Calculated properties

compound  symmetry  system  theory  remark  result  experimental value
ordered In0.375Ga0.625N  Pm, no. 6  neutral indium vacancy (site 1 of 3), 32-site supercell  HSE06  -  calculated widest gap near the Fermi level 0.852 eV; calculated gap between filled and empty levels 0.852 eV; net spin moment of the cell 3 μB; largest spin moment on one atom 0.708 μB  -
ordered BaS0.2Se0.8  Immm, no. 71  -  r2SCAN0  -  calculated widest gap near the Fermi level 3.829 eV; calculated gap between filled and empty levels 3.829 eV  -
Hf2ZrS4Se2  P-3m1, no. 164  neutral selenium vacancy, 36-site supercell  OFR2  doubtful: the moment doesn't fit the electron count, so bands are partly filled on this k-mesh  calculated widest gap near the Fermi level 0.213 eV; calculated gap between filled and empty levels 0.000 eV  -
wurtz-kesterite Li2CoSnS4  -  neutral tin-on-lithium antisite (site 1 of 2), 32-site supercell  r2SCAN0  -  calculated widest gap near the Fermi level 2.198 eV; calculated gap between filled and empty levels 2.198 eV; net spin moment of the cell 11 μB; largest spin moment on one atom 2.643 μB  undoped Li2CoSnS4 (monoclinic, Pc): band gap 2.42 eV
TlSnBr3  R3c  Mg substituting for Tl, 1 in 6  r2SCAN  -  calculated widest gap near the Fermi level 1.475 eV; calculated gap between filled and empty levels 0.000 eV  -
ordered Cd0.75Zn0.25Te  Pm, no. 6  indium at the cadmium position (site 1 of 3), 1 in every 12 substituted  HSE06  doubtful: the moment doesn't fit the electron count, so bands are partly filled on this k-mesh  calculated widest gap near the Fermi level 1.169 eV; calculated gap between filled and empty levels 0.000 eV; net spin moment of the cell 0.750 μB; largest spin moment on one atom 0.193 μB  -
MgO2  Pa-3, no. 205  -  mBJ  -  calculated widest gap near the Fermi level 6.644 eV; calculated gap between filled and empty levels 6.644 eV  MgO2 (Pa-3): optical gap 4.41 eV (nanostructure, UV-Vis absorption)
VNb4O12  P1, no. 1  titanium at the niobium position (site 2 of 4), 1 in every 8 substituted  PBE0-1/3  -  calculated widest gap near the Fermi level 4.572 eV; calculated gap between filled and empty levels 4.572 eV; net spin moment of the cell 1 μB; largest spin moment on one atom 0.818 μB  -
HfSn4S9Se  -  neutral selenium-on-sulfur antisite (site 3 of 9) in a sheet, 30-site supercell  N12-SX  -  calculated widest gap near the Fermi level 1.464 eV; calculated gap between filled and empty levels 1.464 eV  -
CsAlTe2  I4/mcm, no. 140  -  WC  -  calculated widest gap near the Fermi level 1.912 eV; calculated gap between filled and empty levels 1.912 eV  -
Bi2Al4O9  Pbam  Cr substituting for Bi, 1 in 4  DD-RSH-CAM  -  calculated widest gap near the Fermi level 5.692 eV; calculated gap between filled and empty levels 5.692 eV; net spin moment of the cell 3 μB; largest spin moment on one atom 2.944 μB  -
SbBrCl3  P1, no. 1  -  HSE06+D3(BJ)  doubtful  calculated widest gap near the Fermi level 2.394 eV  -
ScAlNb2O8  Cm, no. 8  neutral niobium vacancy (5-fold site), 36-site supercell  HSE06  doubtful  calculated widest gap near the Fermi level 2.205 eV  -
SnS2  R-3m  Fe substituting for Sn (site 1 of 2), 1 in 12  HSE06  doubtful  calculated widest gap near the Fermi level 0.796 eV  undoped SnS2 (2H polytype, hexagonal layered, P-3m1): band gap 2.48 eV (single crystal, 0 K, FTIR optical absorption)
Ga6N3P2As  C222, no. 21  silicon at the phosphorus position, 1 in every 4 substituted  RS-DDH  doubtful: the moment doesn't fit the electron count, so bands are partly filled on this k-mesh  calculated widest gap near the Fermi level 0.325 eV; calculated gap between filled and empty levels 0.000 eV; net spin moment of the cell 0.750 μB; largest spin moment on one atom 0.143 μB  -
SrV3O7  Pmmn, no. 59  -  r2SCAN+rVV10  -  calculated widest gap near the Fermi level 1.356 eV; calculated gap between filled and empty levels 1.356 eV  -
NbGa5Se9  P1, no. 1  pair in the far arrangement  HSE06  -  calculated widest gap near the Fermi level 1.403 eV; calculated gap between filled and empty levels 1.403 eV; net spin moment of the cell 4 μB; largest spin moment on one atom 1.286 μB; interaction energy of the pair (negative for attraction) -0.033 eV  -
InAl2As3  Cc  Pb substituting for In, 1 in 8  HSE06  -  calculated widest gap near the Fermi level 1.181 eV; calculated gap between filled and empty levels 0.000 eV  -
orthorhombic LaInO3  -  -  DD-RSH-CAM  -  calculated widest gap near the Fermi level 5.369 eV; calculated gap between filled and empty levels 5.369 eV  -
cubic spinel CdIn2O4  -  gallium at the indium position, doped with 12.5% gallium  HSE06  -  calculated widest gap near the Fermi level 2.558 eV; calculated gap between filled and empty levels 2.558 eV  -
1T-TiS2  -  -  HISS  -  calculated widest gap near the Fermi level 0.955 eV; calculated gap between filled and empty levels 0.955 eV  band gap 0.3 eV (give or take 0.1, an indirect gap, at an unstated temperature, by angle-resolved photoemission, on a nearly stoichiometric sample)
ZrGe5N8  I-4, no. 82  neutral nitrogen vacancy (next to 3 Ge), 28-site supercell  HSE06  -  calculated widest gap near the Fermi level 0.697 eV; calculated gap between filled and empty levels 0.450 eV; net spin moment of the cell 1 μB; largest spin moment on one atom 0.132 μB  -
GaAl5P3As3  Pm  -  PBE0-1/3  -  calculated widest gap near the Fermi level 3.227 eV; calculated gap between filled and empty levels 3.227 eV  -
Hf5S6Se2Te2  Cm  -  HSE06+D3(BJ)  -  calculated widest gap near the Fermi level 0.487 eV; calculated gap between filled and empty levels 0.487 eV  -